We ran HSE06 hybrid DFT on CrMgO3 (P-1, #2) and found that its theoretical band gap is 2.3 eV. When Rh4NiW3 (I4/mmm, #139) is calculated with r2SCAN meta-GGA, the states at Fermi level with spin-orbit coupling is 0.64 per eV per atom and the cohesive energy with spin-orbit coupling is 6.19 eV/atom. When W3O7F (Cmmm, #65) is calculated with r2SCAN+U, the formation energy is -2.2 eV per atom. We ran r2SCAN meta-GGA on In4RhY5 (P4/mmm, #123) and found that its bulk modulus is 68 GPa. When 1H-AlCaSi is calculated with r2SCAN meta-GGA, the daylight through a 10 nm film is 43 %, the width of hyperbolic range is 0.14 eV and the mean interband ε2 from 800 to 2500 nm is 8.4. We ran r2SCAN meta-GGA on ThCrB4 (Pbam) and found that its volume is 11 Å³ per atom. When it is measured, the volume is 10.76 Å³/atom (diffraction). When InAg2AsS4 (P1, #1) is calculated with r2SCAN meta-GGA, the elastic constant (C45) is -4.4 GPa, the elastic constant (C46) is -1.1 GPa and the elastic constant (C56) is -3.4 GPa. We ran HSE06 hybrid DFT on Y2Cs3Br9 (R-3c, #167) and found that its theoretical least direct gap is 5.09 eV and its theoretical band gap with spin-orbit coupling is 5.06 eV. We ran r2SCAN+rVV10 on UHo2K2S6 (C2/m, #12) and found that its nearest neighbours (U–S) is 2.71 Å, its nearest neighbours (Ho–S) is 2.72 Å and its nearest neighbours (K–S) is 3.19 Å. We ran HSE06 hybrid DFT on CuBa2O2F2 (I4/mmm, #139) and found that its sizes of the largest moments within atomic spheres (Cu) is 0.64 μB. We ran r2SCAN meta-GGA on ThCr2Si2-type Co2NdSi2 and found that its resistivity times mean free path along worst axis is 18.9 ×10⁻¹⁶ Ω m². We ran r2SCAN meta-GGA on Al4Pd2MgSc (Amm2, #38) and found that its colour CIELAB (L*) is 79, its colour CIELAB (a*) is 1, its colour CIELAB (b*) is -2 and its colour CIELAB (C*) is 2.